Simulation summary

| Formula | Symmetry | Case | expt. | Theory | Remark | Result |
|---|---|---|---|---|---|---|
| Na2SnTeO6 | R3 | -1% uniaxial deformation along [0001] | - | HSE06 | - | computed smallest direct gap 4.543 eV |
| BiO2 | C2/c | -1.6% uniaxial strain along [100] | - | PET-OMat-S (machine-learned potential) | - | lowest optical phonon at the zone centre (negative if imaginary) 50.65 cm⁻¹ |
| Nb2VAu9 | P-3m1 | - | - | PBEsol | doubtful: the cell and its end members may not have kept one structure | energy of mixing from VAu3 and NbAu3 in the Pm-3m structure -13.41 meV/atom |
| InGeSb | P63mc | - | - | rSCAN | - | density of states within about 0.2 eV of the Fermi level 0.400 states/eV per atom |
| Ga2Al2BP5 | R3m | (10-10) plane strained biaxially by +1.5% | - | rev-vdW-DF2 | - | computed band gap 0.77 eV |
| rhombohedral dibismuth tritelluride | - | - | volume = 33.87 Å³/atom (diffraction) | SevenNet-l3i5+D3(BJ) (machine-learned potential) | - | volume 33.5 Å³/atom |
| MgGa2SiN4 | I-42m | external pressure of 3 GPa | - | DD-r2SCANH | - | computed smallest direct gap 5.253 eV |
| orthorhombic silicon(IV) selenide | - | - | volume = 28.28 Å³/atom (diffraction) | LDA | doubtful: it relaxed to a cell whose proportions differ from the given one's by over 8% | volume 25.9 Å³/atom |